Simulation summary

PET-OMAD-S (machine-learned potential) predicts that niobium tungsten iridium oxide (NbW$_{2}$IrO$_{8}$) (space group Cmmm) (remark: without LO-TO splitting) has a highest Γ-point phonon frequency of 852 1/cm. MACE-MPA-0 (machine-learned potential) predicts that hafnium vanadium carbide (Hf$_{3}$V$_{3}$C$_{4}$) (space group P3m1) (remark: without LO-TO splitting) has a highest Γ-point phonon frequency of 588 1/cm. r2SCAN+rVV10 gives SiC (space group F-43m) (fixed GeC cell) (remark: without LO-TO splitting) a highest Γ-point phonon frequency of 684 1/cm. When unstrained SiC (3C (zinc blende), F-43m) is measured, the highest zone-centre phonon is 797.5 cm⁻¹ (292 K, FTIR reflectance). PET-MAD-S 1.6 (machine-learned potential) gives zinc-blende GaSb (space group F-43m) (remark: without LO-TO splitting) a highest Γ-point phonon frequency of 221 1/cm. Experimentally, GaSb (F-43m) has a highest zone-centre phonon of 225.6 cm⁻¹ (zinc blende, Raman scattering). MACE-MPA-0 (machine-learned potential) gives ordered Sn$_{0.25}$Si$_{0.75}$C (space group P-43m) (remark: without LO-TO splitting) a highest Γ-point phonon frequency of 790 1/cm. MACE-MPA-0 (machine-learned potential) predicts that Cs$_{2}$Mn$_{3}$N$_{2}$Se (space group P6/mmm) (remark: not the ground state; without LO-TO splitting) has a highest Γ-point phonon frequency of 852 1/cm. MACE-MPA-0 (machine-learned potential) gives intermetallic NiSc (space group Pm-3m) (+3% biaxial strain parallel to (001)) (remark: without LO-TO splitting) a highest Γ-point phonon frequency of 159 1/cm. PET-OMat-S (machine-learned potential) predicts that LiNbO3 (space group Pm-3m) (remark: without LO-TO splitting) has a highest Γ-point phonon frequency of 531 1/cm. In experiments on LiNbO3 (R-3), the highest zone-centre phonon is 738 cm⁻¹ (powder, Raman scattering).